We ran LDA on AuHgSc (P4/mmm) and found that its calculated E$_{gap}$ is 0.0 eV.
When Cs2ReF6 (P-3m1) (+1.5% biaxial strain in the (0001) plane) is calculated with r2SCAN, the unit-cell edge length a is 6.391 Å, the lattice parameter c is 4.865 Å, the crystallographic density D$_x$ is 5.462 g/cm3, the average nearest-neighbor distance is 2.230 Å, the shortest F–neighbor distance in the first coordination shell is 1.977 Å and the longest F–X distance (X = first-shell neighbor) is 1.977 Å. Measurements on unstrained Cs2ReF6 (P-3m1) find a = 6.268 Å (single crystal, 100 K, single-crystal X-ray diffraction).
When CSn$_{13}$ (I-4m2) (pressurized to 4 GPa) is calculated with PBEsol, the volume is 29 Å³/atom.
We ran PET-MAD-S 1.6 (machine-learned potential) on Ag3Pd3Sn2 (R3m) and found that its volume is 17 Å³/atom.
When NaTiSe4 (P21/c) (+3% biaxial strain in the (010) plane, other dimensions held) is calculated with DSH, the calculated smallest direct gap is 2.206 eV.
We ran r2SCAN on ordered Ga$_{0.5}$Al$_{0.5}$As$_{0.125}$P$_{0.125}$Sb$_{0.75}$ (Cm) (pressurized to 1.5 GPa) and found that its unit-cell edge length a is 28.78 Å, its length of lattice vector b is 4.210 Å, its lattice parameter c is 7.288 Å, its crystallographic density D$_x$ is 4.755 g/cm3, its average nearest-neighbor distance is 2.544 Å and its shortest Sb–neighbor distance in the first coordination shell is 2.606 Å.
When Co$_2$ILiO$_6$ (R3) ((10-10)-plane biaxial strain: +1.5%, cell clamped out of plane) is calculated with HSE06, the average nearest-neighbor distance is 1.946 Å, the shortest Li–neighbor distance in the first coordination shell is 2.177 Å and the longest Li–X distance (X = first-shell neighbor) is 2.212 Å.
When C$_7$H$_7$NO$_2$Te$_4$ (P2$_1$/c) is calculated with r²SCAN+rVV10, the effective mass of electrons is 3.24 mₑ.
We ran PBEsol+DMFT on MgTiPt4Ga2 (Amm2) (on the lattice of MgScPt4Ga2) and found that its maximum long-time d-shell magnetic moment in the paramagnetic phase is 0.111 μB, its max. d-shell μ$_{inst}$ is 1.537 μB and its mass enhancement factor is 1.069.
When Nb$_2$O$_5$ (Pnma) is calculated with SCAN, the calculated smallest direct gap is 3.371 eV. Measurements on Nb2O5 (orthorhombic, Pbam) find a band gap of 3.5 eV.
We ran evGW@r²SCAN on C20H24N4O10 (P-1) and found that its calculated smallest direct gap is 5.124 eV.
We ran N12 on Co$_5$Cu$_2$ (C2/m) and found that its calculated E$_{gap}$ is 0.0 eV.
We ran PBEsol on Ge$_2$Ni$_3$RuSi$_2$ (Amm2) (-1% strain applied along the [010] axis) and found that its DOS within ~0.2 eV of E$_F$ is 0.212 states/eV per atom, its E$_{strain}$ is 0.317 meV atom⁻¹ and its uniaxial tensile stress (negative in compression) is -0.517 GPa.
When ordered Mg$_{0.5}$Zn$_{0.5}$Pb$_2$SnSe$_2$S$_2$ (Pm) (pressurized to 2 GPa) is calculated with PBEsol, the unit-cell edge length a is 7.075 Å, the length of lattice vector b is 4.025 Å, the lattice parameter c is 13.44 Å, the crystallographic density D$_x$ is 7.069 g/cm3, the average nearest-neighbor distance is 2.725 Å and the shortest Se–neighbor distance in the first coordination shell is 2.735 Å.
We ran r2SCAN on Ag$_2$PbS$_2$ (I4$_1$/amd) and found that its volume is 24 Å³/atom.
When Mg$_2$O$_4$Si (P-3m1) ((0001)-plane biaxial strain: -1.6%) is calculated with HSE06, the volume is 10 Å³/atom. In the lab, unstrained Mg2O4Si (Pnma) shows a volume of 10.37 Å³/atom (295 K, diffraction).